1. B3 AlSb, under biaxial strain of +1.5% in the (110) plane: PET-MAD-S 1.6 (machine-learned potential) total energy per atom referenced to zero strain 4.150 meV atom⁻¹, average in-plane stress (tensile positive) 1.495 GPa
2. face-centered cubic Ru: DFT (LDA) calculated band gap 0.00 eV; vs measured: Ru (P63/mmc): band gap = 0 eV (a metal, no gap)
3. wurtzite BP: DFT (LDA) calculated band gap 0.80 eV; vs measured: BP (zinc blende, F-43m): band gap = 2.0 eV
4. K2ClF (space group P4/mmm): DFT (LDA) atomic volume 23.9 Å^3/atom
5. YPt2 (space group Fd-3m): DFT-PBE density of electronic states g(E) within roughly 0.2 eV on either side of the Fermi level 0.585 states/eV per atom
6. cubic double perovskite InAgCs2Br6: DFT (LDA) atomic volume 30.9 Å^3/atom
7. TlNaO2 (space group R-3m), under biaxial strain of -3% in the (0001) plane: PBE0@PBE calculated band gap 2.58 eV
8. AlInN2 (space group P3m1): DFT-r2SCAN calculated band gap 1.38 eV; vs measured: Al0.5In0.5N (alloy, wurtzite, P63mc): optical gap = 2.56 eV (film, sputtered on sapphire, degenerate n-type 10^20-10^21 cm-3, Burstein-Moss shifted)
9. B1 LiF, 1.5 GPa: GW (G₀W₀@PBEsol) calculated minimum direct energy gap 13.67 eV; vs measured: LiF (NaCl structure, Fm-3m) at ambient pressure: band gap = 13.6 eV
10. Sr2Ge (space group Pnma): PBE0@PBE calculated minimum direct energy gap 1.397 eV
11. β-SrCN2: DFT-PBEsol hole effective mass (harmonic mean over directions) 0.859 m₀
12. C15 Ni2Ca: DFT-PBE calculated band gap 0.00 eV; vs measured: band gap = 0 eV (a metal, no gap)